compound & space group & case & measured & functional & result \\
\hline
MgZn$_{5}$O$_{6}$ & P$\bar{3}$m1, no. 164 & under an applied pressure of 6 GPa & - & DFT-PBEsol & theoretical lowest direct band-gap energy E$_{dir}$ 1.429 eV \\
Rb3At2IBr3Cl3 & Cm & - & - & TASK & theoretical lowest direct band-gap energy E$_{dir}$ 2.621 eV \\
Cd$_{2}$SiGePAs$_{3}$ & P1, no. 1 & - & - & DFT (LDA) & theoretical lowest direct band-gap energy E$_{dir}$ 0.257 eV \\
SrCaZr2O6 & Imm2 & - & - & DFT-PBEsol & theoretical lowest direct band-gap energy E$_{dir}$ 3.709 eV \\
KNaTl2I4 & P2/m & +3% uniaxial strain along [100], other dimensions held & - & evGW@r2SCAN & theoretical lowest direct band-gap energy E$_{dir}$ 4.903 eV \\
GaBNAs & P$\bar{6}$m2, no. 187 & (0001)-plane biaxial strain: -3%, cell clamped out of plane & - & LDA (VWN) & theoretical lowest direct band-gap energy E$_{dir}$ 0.336 eV \\
HgGeS & P3m1, no. 156 & +2.4% equibiaxial strain in (0001) & - & LDA (VWN) & theoretical lowest direct band-gap energy E$_{dir}$ 1.124 eV \\
Ca2BeN2 & I4/mmm & - & - & PBE0-1/3 & theoretical lowest direct band-gap energy E$_{dir}$ 3.375 eV \\
MgTa2O6 & P42/mnm & +0.8% uniaxial strain along [110] & MgTa2O6 (P42/mnm): optical gap = 4.28 eV (at an unstated temperature, from the absorption edge in transmission, on a single crystal) & DFT-HSE06 & theoretical lowest direct band-gap energy E$_{dir}$ 4.463 eV; energy difference ΔE with respect to the unstrained lattice 0.835 meV per atom; stress along the uniaxial loading direction (positive for tension) 2.920 GPa \\
YScAl$_{2}$N$_{4}$ & C2/m, no. 12 & +2.4% equibiaxial strain in (010) & - & DFT-HSE06 & theoretical lowest direct band-gap energy E$_{dir}$ 2.521 eV \\
stannite copper zinc germanium sulfide & - & -1% equibiaxial strain in (001) & unstrained Cu2ZnGeS4 (stannite, I-42m): band gap = 2.25 eV (300 K, direct) & mBEEF & theoretical lowest direct band-gap energy E$_{dir}$ 0.948 eV \\
gamma-TaNO & - & - & smallest direct gap = 2.59 eV (powder, optical) & DD-r2SCANH & theoretical lowest direct band-gap energy E$_{dir}$ 3.913 eV \\